DFT results

Formula & Symmetry & Functional & Result & experiment \\
\hline
Na5ScO2F4 & P-3m1 & HSE06 & theoretical min. direct gap 6.11 eV & - \\
cubic In$_5$Ni$_8$Ti$_3$ & Pm$\bar{3}$m & r²SCAN & volume per atom 14.3 A^3/atom & - \\
CsLiInCl5 & P4/nmm & r2SCAN+rVV10 & enthalpy of formation -1.79 eV per atom & - \\
orthorhombic Al$_2$O$_4$Pb & Amm2 & PBE & theoretical min. direct gap 3.33 eV & - \\
TmAgSn2Te4 & Cmmm & HSEsol & enthalpy of formation -0.64 eV per atom & - \\
orthorhombic CaCs$_2$Si$_4$ & Cmcm & r²SCAN & volume per atom 38.0 A^3/atom & - \\
orthorhombic Ca$_2$PtSi & Cmcm & PBE & enthalpy of formation -0.76 eV per atom & - \\
trigonal Hg$_2$P$_2$Se$_6$ & P$\bar{3}$1c & HSE06 & theoretical E$_{gap}$ 1.09 eV & - \\
monoclinic Cl$_2$NbSe$_2$ & C2/m & r²SCAN & net magnetization 0.00 μB per atom & - \\
orthorhombic BaCu$_2$O$_4$ & Fmmm & r²SCAN & net magnetization 0.00 μB per atom & - \\
Hg3SeS3 & P-1 & r2SCAN+rVV10 & volume per atom 25.1 A^3/atom & - \\
monoclinic Cl$_2$F$_3$W & Cm & r2SCAN+U+rVV10 & net magnetization 0.00 μB per atom & - \\
layered CrLiO$_2$ & - & r2SCAN+U & volume per atom 8.7 A^3/atom & volume 8.76 Å³/atom (diffraction) \\
rhombohedral As$_2$K$_4$Rb & R$\bar{3}$m & HSE06 & theoretical min. direct gap 0.41 eV & - \\
Mg(OH)2·H2O & C2 & HSE06 & theoretical min. direct gap 5.06 eV & - \\
wurtzstannite Cu$_2$GeMnSe$_4$ & - & r²SCAN & theoretical E$_{gap}$ 0.58 eV & band gap 1.48 eV \\